PdPb3 intermetallic (space group No. 59)
functional: OFR2
DOS within ~0.2 eV of E_F: 0.447 states/eV per atom

SnS2 (tin sulfide) (space group No. 227), at 1 GPa
functional: GLLB-SC
m_h* (harmonic average over directions): 0.888 m_0

RbScSSe (space group No. 160)
functional: r2SCAN
C13: 26.38 GPa
C33: 92.89 GPa
C44: 29.94 GPa
Voigt-Reuss-Hill Poisson ratio ν_VRH: 0.241
isotropic aggregate V_P: 4.768 km/s
transverse acoustic velocity v_T in polycrystalline form: 2.784 km/s

Ga5Al2N5Sb2 (space group No. 160)
functional: TASK
calculated E_g: 0.0 eV

Li3NpS4 (space group C2/c)
functional: LDA
remark: doubtful: it includes the strain energy of another functional's geometry
total energy with respect to the Fmmm-ordered phase: -6.840 meV atom⁻¹

C17H15NO4 (space group No. 1), +1% biaxial strain in the (001) plane
functional: rVV10
lattice parameter a: 6.188 Å
lattice parameter b: 7.650 Å
c-axis lattice parameter: 7.809 Å
D_calc: 1.434 g/cm3
mean nearest-neighbour (NN) spacing: 1.131 Å
minimum first-shell coordination distance d_min of C: 1.087 Å
experiment: C17H15NO4 (P1): a = 6.472, b = 7.728, c = 7.996 Å (single crystal, 293.15 K, single-crystal X-ray diffraction, on the paper's own axes)

Ta3NbSi2 (tantalum niobium silicide) (space group No. 63)
functional: PET-OMAD-S (machine-learned potential)
average volume per atom: 16 Å3/atom

Ti2Cu2GeSiSb2 (space group No. 115), on the lattice of Zr2Cu2GeSiSb2
functional: r2SCAN
mean nearest-neighbour (NN) spacing: 2.731 Å
avg. NN distance at the Ti site (8 neighbors): 2.858 Å

CuAsSeTe (space group R-3m)
functional: mTASK
m_h* (harmonic average over directions): 0.396 m_0

CrPt5 intermetallic (space group No. 6), on the lattice of CrAu5
functional: HSE06
remark: doubtful: this method may have relaxed the cell to another structure than the given one
net magnetization: 0.1 μ_B/atom

hcp Ni
functional: LDA (VWN)
net magnetization: 0.6 μ_B/atom
experiment: Ni (fcc, Fm-3m): saturation moment per atom 0.604 μB (0 K)

In5BAlP7 (space group R3m)
functional: PET-MAD-S 1.6 (machine-learned potential)
C44: 31.08 GPa
Voigt-Reuss-Hill Poisson ratio ν_VRH: 0.314
Vickers hardness (empirical model): 4.676 GPa
isotropic aggregate V_P: 5.164 km/s
transverse acoustic velocity v_T in polycrystalline form: 2.688 km/s
Debye temperature (elastic): 315.2 K